First-principles data

Crystal, Space group, Case, measured, Method, Remark, Computed band gap E_g [eV]
AsSe2, C2/m, -, -, RS-DDH, -, 0.95
C3N2NbTi4, R-3m, -, -, OFR2, -, 0.00
intermetallic V5Ir, Cmmm, -, -, TM, -, 0.00
iron rhodium telluride (FeRh2Te4), P-1, -, -, DFT-LDA, -, 0.00
Cu2O3S, P2_1/c, +1.6% isotropic strain within the (010) plane, -, optB88-vdW, -, 2.04
Ti3TaSe8, P-3m1, -, -, DFT-LDA, -, 0.00
Se2S, C2, -, -, GGA-PBEsol, -, 1.21
C9H5N, P-1, at 2 GPa, -, rVV10, -, 2.70
ytterbium indium oxide (YbIn2O4), C2/m, +4.5% [0001]/[1-100] shear strain, -, RS-DDH, 4f levels left out, 2.16
N2STi2, Cmc2_1, -, -, GW (G0W0@r²SCAN), "doubtful: the step to a band edge, which was taken from another method's bands, may not hold here", 2.67
Cd5S4SeTeZn, Pm, -, -, r2SCAN meta-GGA, -, 0.80
intermetallic Ti4RuCo4Ni, P4/mmm, +0.75% isotropic strain within the (001) plane, -, GGA-PBEsol, -, 0.00
intermetallic Nb4W5Mo, P4/mmm, -, -, rSCAN, -, 0.00
CoCs2FSSe, Cm, -, -, SCAN0, -, 2.92
intermetallic BaSrAu3, Amm2, pressure: 2 GPa, -, PBEsol+D3(BJ), -, 0.00
CuS2SeSi, C2/m, +1.2% isotropic strain within the (001) plane, -, rev-vdW-DF2, -, 0.00
Ag3AsK3Sb, R3m, pressure: 1.5 GPa, -, r2SCAN meta-GGA, -, 1.30
antimony(V) chloride, P2_1/c, pressure: 4 GPa, -, HISS, -, 3.50
C28H22O2S4, P2_1/c, -, -, optB88-vdW, -, 1.11
intermetallic AuAg2SnBi, P3m1, using the AuIn2SnBi cell parameters, -, HSE12s, -, 0.00
4H hexagonal metallic silver, -, "under uniaxial strain of +2% in the [11-20] direction, other dimensions fixed", "unstrained Ag (Fm-3m): band gap = 0 eV (a metal, no gap)", PBEsol+SOC, -, 0.00
C8H9NOS, P-1, at 1.5 GPa, -, GW (G0W0@r²SCAN), -, 5.71
Co3FeMnNi2Pd, P-1, -, -, PBEsol+DMFT, -, 0.00
C22H12N2O2S, P-1, pressure: 3 GPa, -, DSH, -, 1.95